loellingite FeAs₂, at 2 GPa | PET-OMAD-S (machine-learned potential) | GH 92.95 GPa | VRH-averaged elastic modulus E 231.5 GPa | Poisson's ratio (Voigt–Reuss–Hill average) 0.245 | longitudinal wave velocity of the polycrystalline aggregate 5.934 km s⁻¹ | polycrystalline shear wave velocity 3.449 km s⁻¹ | Debye temperature derived from elastic moduli 466.5 K; vs experiment: FeAs2 (Pnnm) at ambient pressure: Debye temperature = 510 K (single crystal, calorimetric, specific heat)
tetragonal PtBa₃O₄ (I4/mmm), -0.5% biaxial strain in the (001) plane | r²SCAN | total energy per atom referenced to zero strain 0.913 meV atom⁻¹ | mean in-plane stress (negative in compression) -1.608 GPa
monoclinic CdZn₃Sr₂Ge₂Si₂ (C2) | PET-OMAD-S (machine-learned potential) | ω_max(Γ) of the simulation cell 337.5 cm^-1
orthorhombic Sn₃Si₂C₃ (Fmm2) | TM | formation energy from the elements 0.55 eV per atom
tetragonal Ga₄InCuS₈ (P-42m) | SG4 | theoretical bandgap energy 0.89 eV
cubic BAs | rev-vdW-DF2 | theoretical bandgap energy 1.22 eV; vs experiment: band gap = 1.82 eV (zincblende)
cubic InAuZr (F-43m) | PBEsol on HSE06 bands+SOC | electron mobility averaged over all directions at 300 K 494.2 cm²/Vs
MgCdZn2S4 (P3m1) | B3PW91 | theoretical bandgap energy 3.15 eV
orthorhombic Co₂N (Pnnm), +3.6% shear strain between [001] and [100] | HSE06 | theoretical bandgap energy 0.00 eV
cubic HfSr₆O₈ (Fm-3m) | OFR2 | formation energy from the elements -3.03 eV per atom
hexagonal BeO (P6₃/m), at 4.5 GPa | GGA-PBEsol | lowest Γ-point phonon frequency excluding acoustic modes (imaginary reported as negative) 234.0 cm^-1 | orientation-averaged phonon thermal conductivity at 300 K 99.20 W/(m K) | κ_lat ⊥ c at 300 K 65.08 W/(m K) | lattice thermal conductivity in the c direction at 300 K 167.4 W/(m K) | average lattice thermal conductivity of the isotopically pure crystal at 300 K 99.55 W/(m K); vs experiment: BeO (P63mc) at ambient pressure: thermal conductivity = 260 W/(m K) (ceramic, 293 K), thermal conductivity = 210 W/(m K) (300 K); BeO (bromellite, P63mc) at ambient pressure: thermal conductivity = 370 W/(m K) (in the basal plane)
orthorhombic PdV₃ (Cmmm) | HSE06 | mean density of states in a window of roughly ±0.2 eV centred on EF 0.741 states/eV per atom | mean Fermi velocity ⟨vF⟩ 4.016 10⁵ m/s
trigonal AlSiCN (P3m1), +3% biaxial strain in the (11-20) plane | r²SCAN | lattice parameter a 3.151 Å | length of lattice vector c 5.170 Å | density ρ 3.091 g/cc | nearest-neighbor distance averaged over all atoms 1.873 Å | shortest Si–neighbor distance in the first coordination shell 1.844 Å | distance from Si to its farthest first-shell neighbor 1.913 Å
tetragonal Ga₂Fe₂YC (P4/mmm), -3% biaxial strain in the (001) plane | GGA-PBEsol | lowest Γ-point phonon frequency excluding acoustic modes (imaginary reported as negative) 127.5 cm^-1
tetragonal PdWHf₂ (P4/mmm), +3% uniaxial strain along [110] | GGA-PBEsol | lowest Γ-point phonon frequency excluding acoustic modes (imaginary reported as negative) 86.56 cm^-1
orthorhombic CaO₃ (Aea2), +0.5% biaxial strain in the (001) plane | r²SCAN | lowest Γ-point phonon frequency excluding acoustic modes (imaginary reported as negative) 90.08 cm^-1 | mean high-frequency relative permittivity 3.001 | n_avg (long-wavelength limit, mean over directions) 1.732
cubic Ni₇Ge (Fm-3m), +3.6% biaxial strain in the (001) plane | r2SCAN+SOC | magnetic moment per atom 0.45 μ_B/atom
tetragonal V₃NbIr₄ (I4/mmm) | r²SCAN | density ρ 14.79 g/cc | nearest-neighbor distance averaged over all atoms 2.697 Å | lattice parameter a 5.544 Å | length of lattice vector c 7.412 Å | mean distance d_avg of the 12 nearest atoms from the Ir site 2.722 Å
rhombohedral SnCu₂Sb₂ (R-3m) | r²SCAN | mean density of states in a window of roughly ±0.2 eV centred on EF 0.472 states/eV per atom
orthorhombic RuNbTa (Fmmm) | GGA-PBEsol | mean density of states in a window of roughly ±0.2 eV centred on EF 1.013 states/eV per atom | unscreened plasma energy averaged over polarisation directions 3.718 eV | product of resistivity and electron mean free path, averaged over directions 11.54 10⁻¹⁶ Ω m²
cubic Sn₄Cr (Im-3m), on the lattice of CrAl4 | LDA | mean density of states in a window of roughly ±0.2 eV centred on EF 0.547 states/eV per atom | near-EF spin polarization 24.50 % | highest spin magnetic moment among all atomic sites 1.464 μB
Mn3Ag3O4 (R-3m) | PBEsol+SOC (remark: not the ground state) | mean density of states in a window of roughly ±0.2 eV centred on EF 0.340 states/eV per atom | highest spin magnetic moment among all atomic sites 4.078 μB | largest magnitude of the atomic orbital moment μL 0.011 μB
tetragonal Zn₃Zr₂Hf (P4/mmm) | HISS | theoretical bandgap energy 0.00 eV
trigonal WVCN (P3m1), -0.8% uniaxial strain along [11-20] | GGA-PBEsol | mean atomic volume 9.4 Å³ per atom
trigonal PbCdTeO₆ (P312) | HSE06 | formation energy from the elements -0.94 eV per atom
tetragonal Co₂LaB₂ (I4/mmm) | GGA-PBEsol | phonon-limited in-plane resistivity ρab at 300 K 24.96 μΩ-cm | phonon resistivity ρph parallel to c at T = 300 K 15.32 μΩ-cm | λ 0.322 | electron mean free path λ (300 K) 7.231 nm; vs experiment: resistivity = 70 μΩ cm (polycrystal, 300 K, DC four-probe)
rhombohedral Zn₄BeS₃Te₂ (R3m), +2% biaxial strain in the (10-10) plane | PET-OMat-S (machine-learned potential) | mean atomic volume 23.1 Å³ per atom
cubic Zn₃BeS₄ (P-43m) | r²SCAN | density ρ 3.805 g/cc | nearest-neighbor distance averaged over all atoms 2.213 Å | lattice parameter a 5.259 Å | mean nearest-neighbour (NN) distance of zinc for a coordination number of 4 2.324 Å
tetragonal Hg₄MgSe₅ (I-4m2) | HISS | me* 0.07 mₑ
monoclinic PdLiKO₂ (C2/m) | GGA-PBEsol (remark: without LO-TO splitting) | highest-frequency Γ mode without LO–TO splitting 574 cm^-1
Pd2In3 (P-3m1), -0.8% biaxial strain in the (0001) plane | optB86b-vdW (remark: doubtful: the k-mesh, or the interpolation on it, may be too coarse) | total energy per atom referenced to zero strain 1.301 meV atom⁻¹ | mean in-plane stress (negative in compression) -1.288 GPa
trigonal AlIn₃As₄ (P3m1), on the lattice of In3AlP4 | LDA | theoretical lowest direct band-gap energy E_dir 0.637 eV